Calculated properties

We ran DFT (LDA) on orthorhombic Cd$_3$STe$_2$ (Imm2, #44) (biaxial ε$_∥$ = -3%, (001) plane) and found that its electron effective mass m* is 0.06 m0. We ran SevenNet-l3i5 (machine-learned potential) on orthorhombic CoAg$_2$CuSn$_2$ (Immm, #71) (remark: not the ground state) and found that its formation enthalpy is 0.11 eV/atom. When rhombohedral In$_2$Sc$_3$N$_5$ (R3m, #160) is calculated with MACE-MPA-0 (machine-learned potential), the isotropic shear modulus μ (Hill approximation) is 41.23 GPa, the Hill-averaged Young's modulus is 111.1 GPa, the elastic stiffness coefficient c$_{11}$ is 195.4 GPa, the elastic stiffness coefficient c$_{12}$ is 98.51 GPa, the elastic stiffness coefficient c$_{13}$ is 81.46 GPa and the elastic stiffness coefficient c$_{33}$ is 182.8 GPa. We ran DFT (LDA) on Mg5PbSSe5 (R3) and found that its bulk modulus B is 45 GPa. When orthorhombic TaRuCoAl (Pmmm, #47) (cell parameters taken from TaRuCoCu) is calculated with HISS (remark: doubtful: a missing or small moment may come from starting with too little spin, or none), the electronic density of states near the Fermi level (within about 0.2 eV) is 0.333 states/eV per atom and the largest on-site spin moment is 0.315 μ_B. When tetragonal Ta$_2$Co$_3$Al (P4/mmm, #123) is calculated with DFT-PBEsol, the electronic density of states near the Fermi level (within about 0.2 eV) is 0.917 states/eV per atom. We ran WC on orthorhombic La$_4$Au$_3$Ge (Pmm2, #25) and found that its formation enthalpy is -0.77 eV/atom. When rhombohedral LuFe$_2$O$_4$ (R$\bar{3}$m, #166) is calculated with SOGGA11, the average volume per atom is 12.6 Å³ per atom. In experiments on it, the volume is 12.34 Å³/atom (diffraction). When MgTaPd6 (P4/mmm) is calculated with DFT-PBEsol, the min. optical phonon freq. at Γ (imag. as negative) is 111.3 1/cm. We ran DFT-r2SCAN on monoclinic YInCu$_2$Te$_4$ (P2/m, #10) and found that its threshold energy for strong absorption (10 per micrometer) is 1.534 eV, its reflectance at 589 nm is 36.22 %, its refractive index at a wavelength of 589 nm is 3.598, its k at 589 nm is 1.194, its refractive index at a wavelength of 193 nm is 1.444 and its k at 193 nm is 2.100. We ran DFT-r2SCAN on ZrGaAl2 (P4/mmm) and found that its θ$_D$ from the mean sound velocity is 435.0 K. We ran WC on cubic TiFe$_4$In (F$\bar{4}$3m, #216) (remark: doubtful) and found that its electronic density of states near the Fermi level (within about 0.2 eV) is 0.692 states/eV per atom, its near-E$_F$ spin polarization is 5.65 % and its largest on-site spin moment is 1.708 μ_B. We ran DFT-r2SCAN on hexagonal ScAuAl (P$\bar{6}$2m, #189) and found that its formation enthalpy is -0.84 eV/atom. We ran DFT (LDA) on monoclinic Na$_2$ZnSiS$_4$ (Pc, #7) and found that its harmonic mean of the directional hole effective masses is 1.469 m0. We ran r²SCAN+SOC on tetragonal NaAu$_3$ZrTe$_4$ (P$\bar{4}$2m, #111) (biaxial ε$_∥$ = -3.6%, (100) plane) and found that its strain energy E$_s$ is 15.83 meV/atom and its average in-plane stress (tensile positive) is -2.363 GPa. When monoclinic SnReS$_4$ (C2/m, #12) is calculated with rVV10, the formation enthalpy is -0.40 eV/atom.